formula & symmetry & system & expt. & theory & remark & result \\
\hline
delta-WN & P$\bar{6}$m2 & -1.6% uniaxial deformation along [1$\bar{1}$00] & - & SevenNet-0 (machine-learned potential) & - & lowest optical phonon at the zone centre (negative if imaginary) 301.3 cm⁻¹ \\
3R-NbSe$_{2}$ & - & - & NbSe2 (P63/mmc): plasma energy = 1.21 eV (along c, from the integrated optical conductivity, on a single crystal), plasma energy = 2.71 eV (in the basal plane, conductivity sum rule to 8), plasma energy = 1.21 eV (along c, conductivity sum rule to 8) & PBE+D3(BJ) & - & density of states within about 0.2 eV of the Fermi level 0.870 states/eV per atom; mean Fermi velocity 2.613 10⁵ m/s; Drude plasma energy (mean over directions) 3.059 eV; Drude plasma energy (in the basal plane) 3.440 eV; Drude plasma energy (along c) 2.099 eV; resistivity times mean free path, ρλ (mean over directions) 15.99 10⁻¹⁶ Ω m² \\
monoclinic ordered In$_{0.5}$Ga$_{1.5}$O$_{3}$ & Cm & (001) biaxial strain, ε = +3% & - & PBE & - & electron effective mass 0.19 electron masses \\
hexagonal C2 Nb1 P1 & P6$_{3}$mc & under 1 GPa pressure & - & PBE+D3(BJ) & - & density of states within about 0.2 eV of the Fermi level 0.552 states/eV per atom \\
tetragonal I2 O1 Te1 V2 & P4mm & - & - & rev-vdW-DF2 & - & density of states within about 0.2 eV of the Fermi level 0.925 states/eV per atom \\
ScIn2GaN4 & P3m1 & - & - & PBEsol0 & - & calculated smallest direct gap 2.205 eV \\
HfTa2Nb2C5 & Cm & +1.6% biaxial strain in the (001) plane & - & PET-OMAD-S (machine-learned potential) & - & energy relative to the unstrained cell 9.302 meV/atom; mean in-plane stress, positive in tension 8.249 GPa \\
ZnHgI4 & P-4m2 & -1.6% uniaxial strain along [100] & - & r2SCAN+rVV10 & - & volume 37.6 Å³ per atom \\
rock-salt HfC & Fm$\bar{3}$m & - & formation enthalpy = -54.2 kcal/mol (298 K) & r²SCAN & - & formation energy -1.14 eV per atom \\
hexagonal ordered Hf$_{0.875}$Zr$_{0.125}$N & P$\bar{6}$m2 & (10$\bar{1}$0) biaxial strain, ε = +2% & - & MACE-MPA-0 (machine-learned potential) & - & volume 12.1 Å³ per atom \\
rhombohedral ordered Bi$_{2}$S$_{1.5}$Te$_{1.5}$ & R3m & - & - & PBE+D3(BJ) & - & lattice constant a 4.187 Å; lattice constant c 57.68 Å; density 7.479 g/cm³; mean distance to the nearest neighbour 2.953 Å; shortest distance from S to its first shell of neighbours 2.774 Å; longest distance from S to its first shell of neighbours 3.005 Å \\
ThCr2Si2-type LaCo$_{2}$P$_{2}$ & - & - & - & PBE & doubtful: it includes the strain energy of another functional's geometry & formation energy -0.99 eV per atom \\
L12 PtNi3 & Pm-3m & - & - & PBEsol & - & volume 11.7 Å³ per atom \\
orthorhombic O7 Sc3 Ta1 & C222$_{1}$ & - & - & PBEsol & - & formation energy -3.37 eV per atom \\
orthorhombic Ge1 Si5 & Pmma & under 3 GPa pressure & - & GFN1-xTB (tight binding) & - & hole mass (harmonic mean over directions) 0.271 m_e \\
tetragonal Al2 Co1 Ir1 & P4/mmm & - & - & PBEsol & - & density of states within about 0.2 eV of the Fermi level 0.367 states/eV per atom; mean Fermi velocity 3.350 10⁵ m/s \\
GaS & P63mc & - & GaS (P63/mmc): density = 3.86 g/cm³ (298 K) & PBE+D3(BJ) & - & lattice constant a 3.591 Å; lattice constant c 30.82 Å; density 3.928 g/cm³; mean distance to the nearest neighbour 2.341 Å \\
orthorhombic Al4 Ta1 W1 & Imma & - & - & MACE-MPA-0 (machine-learned potential) & without LO-TO splitting & highest zone-center phonon 346 cm⁻¹ \\
tetragonal As2 Ga3 P1 & I$\bar{4}$m2 & - & - & SevenNet-l3i5 (machine-learned potential) & - & formation energy -0.37 eV per atom \\
V5NbC3N3 & P3m1 & - & - & PBE & - & density 6.338 g/cm³; mean distance to the nearest neighbour 2.070 Å; lattice constant a 2.975 Å; lattice constant c 14.55 Å; mean distance from the V site to its 6 nearest neighbours 2.088 Å \\
monoclinic Al6 As1 N5 & Cm & - & - & PBE & - & volume 12.3 Å³ per atom \\
Cd2SSe & P3m1 & +1.5% biaxial strain in the (0001) plane & - & PBEsol & - & strain normal to the (0001) plane -1.317 % \\
orthorhombic O6 Si2 Ti1 & C222 & (001) biaxial strain, ε = -0.75% & - & PBE & - & hole mass (harmonic mean over directions) 1.987 m_e \\
NbV3O8 & P2/m & +2.4% shear strain between [100] and [010] & - & MACE-MPA-0 (machine-learned potential) & - & energy relative to the unstrained cell 1.563 meV/atom; shear stress 1.891 GPa \\